DFT results

compound & space group & system & experimental value & functional & result \\
\hline
PbS2Sr & R-3m, rhombohedral & (10-14) face & - & r2SCAN+rVV10 & E_surf 0.46 J/m2 \\
Na2SrGeS4 & Fmm2 & - & Na2SrGeS4 (R3c): volume 23.15 Å³/atom (296 K, diffraction) & r²SCAN & V/N 22.8 Å^3/atom \\
Fe2O11Pb8 & P4/nnc, tetragonal & - & - & r²SCAN & maximum on-site magnetic moment 3.65 Bohr magnetons; μ_0M_s 0.00 T; energetic preference for ferromagnetism over the lowest-lying alternative ordering -149 meV per magnetic atom \\
Bi12O20Ti & I23, cubic & - & density 9.1 g/cm³ (sillenite, single crystal, pycnometry) & r²SCAN & density 8.96 g/cm3; energy above the lowest-energy combination of other phases -8 meV/atom; cohesive energy per atom 4.18 eV/atom \\
Ga3Ta & P6/mmm, hexagonal & (10-10) face & - & r²SCAN & E_surf 0.92 J/m2 \\
NaSr5Ni6Ir2Zn2Si2 & P-3m1 & - & - & r2SCAN+rVV10 & bulk modulus B 44 GPa \\
ScGe & P63/mmc & dilute Ga solute & - & PBEsol & solution energy of Ga 0.62 eV; enthalpy of solution of Ga at saturation 0.92 eV; relaxation volume of the Ga solute 1.4 Å3; heat of solution at saturation minus that from the element 0.30 eV \\
LiOs5Ta4 & C2/m, monoclinic & (101) face & - & r²SCAN & E_vac − EF 4.84 eV \\
Al18AuBa5Pt & P4/nmm, tetragonal & - & - & r2SCAN, for its lowest face & surface formation energy per unit area 0.86 J/m2; work function 3.52 eV \\
BaPbS2 & Amm2 & carriers: holes & - & HSE06 & mh* in the lightest direction (HSE06) 0.33 m0; HSE06 hole effective mass along the heaviest direction 0.96 m0; assured m*_DOS,h (HSE06) 0.55 m0; valence band complexity factor Nv*K* from HSE06 1.6; assured HSE06 complexity factor for holes 0.9; HSE06 minimum direct VB1–VB2 splitting near the VBM 0.24 eV \\
Ni2SbZr & Pnma, orthorhombic & - & - & r²SCAN & E_f -0.41 eV/atom \\
AlRh & Pnma, orthorhombic & - & AlRh (Pm-3m): density 8.1 g/cm³ (X-ray) & r²SCAN & density 7.50 g/cm3; energy above the lowest-energy combination of other phases 396 meV/atom; cohesive energy per atom 5.29 eV/atom; total DOS at the Fermi energy 0.35 per eV per atom \\
O4Sc2V & P-1, triclinic & - & - & r²SCAN & shear modulus 88 GPa; elastic modulus (E) 226 GPa \\
Si5C5H2 & P3m1, trigonal & (0001) face & - & r2SCAN+rVV10 & E_surf 0.17 J/m2 \\
FLa8O31PdTa7 & P1, triclinic & - & - & r2SCANh & net magnetic moment μ 0.00 Bohr magnetons per atom \\
Ba2H4LiO2Y & I4/mmm, tetragonal & - & - & r²SCAN & net magnetic moment μ 0.00 Bohr magnetons per atom \\